Computed values

With vdW-DF-C09, we obtain for a neutral Ca interstitial in Ca8PdAu5 in I-4 (28-atom cell, from the pure elements) an E_f of 0.88 eV. Calculations on NbMoCo2Si2 in Pmn2_1 with PET-OMat-S (machine-learned potential) yield a K0 of 222 GPa. Calculations on ordered InTe0.25S0.75 in Pm with PET-MAD-S 1.6+D3(BJ) (machine-learned potential) yield a K0 of 31 GPa. With HSE06, we obtain for V(P)^0 (site 3 of 5) in In2Al6P5As3 in P3m1 (48-atom cell, chemical potentials of the pure elements) (remark: doubtful: it includes the strain energy of another functional's geometry) an E_f of 2.99 eV. With SOGGA, we obtain for a sheet of HfTaTi2Se8 in C2/m (1 layer) (remark: doubtful) a WF of 5.02 eV. Calculations on the (100) surface of SrPtCuAs2 in P4/nmm (4.3 Å film) with HSE06 yield a computed band-gap energy of 0.00 eV. Calculations on Sb substituting for P in In4NPAs2 in Pmm2 (1 in 4) with r²SCAN yield a lattice parameter a of 4.106 Å, a lattice constant b of 8.301 Å, a unit-cell edge length c of 5.753 Å, an avg. dopant–NN distance (4 neighbors) of 2.792 Å and a ΔV_atom/V_atom of 1.960 %. With PET-OMat-S (machine-learned potential), we obtain for ordered MgSe0.5Te0.5(11-20) surface in R3m (t_film = 6.6 Å) a surface energy γ of 0.36 J/m². With PBEsol, we obtain for MgSnBi2 in I-42d a C44 of 14.85 GPa and a νH of 0.354. Calculations on HfSn2S2Se4 in C2/m with rVV10 yield a computed band-gap energy of 0.00 eV. With r²SCAN, we obtain for double perovskite Ca2CoTeO6 (remark: doubtful: the cell isn't fully relaxed) a volume per atom of 11.7 Å3/atom. Calculations on PbSn2Se2Te in P3m1 with PET-OMat-S (machine-learned potential) yield a polycrystalline shear modulus in the Voigt-Reuss-Hill approximation of 10.08 GPa, a VRH-averaged elastic modulus E of 27.29 GPa, a C11 of 61.15 GPa, a C12 of 21.81 GPa, a C13 of 23.62 GPa and a C33 of 32.52 GPa. Calculations on Ca3MgMo4O16 in C2 with LDA (remark: doubtful: it includes the strain energy of another functional's geometry) yield an enthalpy of mixing ΔH_mix from the P2/c end members MgMoO4 and CaMoO4 of 12.89 meV atom⁻¹. Calculations on NaSr4B3N6 in Im-3m with SCAN (remark: doubtful: it includes the strain energy of another functional's geometry) yield a ΔEf of -1.31 eV per atom. Calculations on V(Cl)^0 (1-fold site) in CsCl2 in P-1 (periodic cell with 30 atoms) with HISS (remark: doubtful) yield a computed width of the largest electronic gap close to EF of 3.020 eV. Calculations on v(Sr)^0 (site 2 of 2) in Sr4MoVO8 in Cmmm (28-atom cell, chemical potentials of the pure elements) with PBEsol (remark: doubtful) yield an E_f of 3.57 eV. Calculations on Ga2O3 in Pbcn with r2SCAN+D3(BJ) yield a ΔEf of -2.06 eV per atom. Experiment gives Ga2O3 (C2/m) a formation enthalpy of -1080 kJ/mol (298 K). With r²SCAN, we obtain for Ge(Si) in Hf2Cr3Si in P6_3/mmc (Ge doping level: 16.7%) a lattice parameter a of 4.962 Å, a unit-cell edge length c of 8.254 Å, an avg. dopant–NN distance (6 neighbors) of 2.566 Å and a ΔV_atom/V_atom of 0.416 %. With HISS, we obtain for Sr3Zn11 in Immm an electronic DOS in a window of about ±0.4 eV centered on the Fermi energy of 0.321 states/eV per atom. Calculations on BaCuSi(100) surface in P4/nmm (t_film = 6.2 Å) with HSE06 yield a computed band-gap energy of 0.00 eV. With HISS, we obtain for C(Ge) in ordered Ge0.2Si0.8 in I-4m2 (1 out of 10) a computed width of the largest electronic gap close to EF of 1.286 eV and a computed energy gap between occupied and unoccupied states of 1.286 eV. In the lab, Ge0.2Si0.8 (alloy, amorphous) shows an optical gap of 1.62 eV (film, hydrogenated (a-Si1-xGex:H), glow discharge). Calculations on La2GaAl2Ge in P-6m2 with HSE06 yield a computed band-gap energy of 0.00 eV. Calculations on CaAg2Se2(11-20) surface in P-3m1 (t_film = 4.3 Å) with r2SCAN+D4 yield a VBM depth below vacuum of 5.00 eV. With HSE06, we obtain for CeNiAlSi3 in Cmcm a ΔEf of -0.51 eV per atom. Calculations on Cd(Au) in LaAu2Ge2 in I4/mmm (1 out of 10) with PBEsol yield an electronic DOS in a window of about ±0.4 eV centered on the Fermi energy of 0.279 states/eV per atom. Calculations on Np2Se5(001) surface in P4_2/nmc (t_film = 5.2 Å) with r²SCAN yield an electronic DOS in a window of about ±0.2 eV centered on the Fermi energy of 0.484 states/eV per atom and a near-EF spin polarization of 78.82 %. With r²SCAN, we obtain for Li2Ba2PSb(11-20) surface in P-6m2 (t_film = 7.0 Å) an electron affinity χ of 2.13 eV. With HSEsol, we obtain for a 2D form of RhTeCl in C2/m (number of layers: 1) a computed Eg^dir of 2.238 eV. As measured, bulk RhTeCl (C2/m) has a band gap of 0.7 eV (295 K, transmission EELS excitation onset). With LDA, we obtain for Fe(Ni) (site 1 of 2) in G-phase Ti6Ni7Al16 (1 out of 7) an electronic DOS in a window of about ±0.4 eV centered on the Fermi energy of 0.497 states/eV per atom. Calculations on Fe8Al2Si(100) surface in C2/m (t_film = 10.0 Å) with r²SCAN yield an electronic DOS in a window of about ±0.2 eV centered on the Fermi energy of 0.654 states/eV per atom, a near-EF spin polarization of -48.65 % and a largest single-site spin moment (m_max) of 2.893 Bohr magnetons. Calculations on Hg(Cu) in CuIn3As2Te2 in P-4m2 (1 out of 4) with SevenNet-l3i5 (machine-learned potential) yield a ΔE_sub of 0.19 eV. Calculations on F substituting for N (next to 3 Hf and 3 Sc) in Sc3Hf2N4 in C2/m (1 in 12) with HSE06 yield an electronic DOS in a window of about ±0.4 eV centered on the Fermi energy of 0.256 states/eV per atom.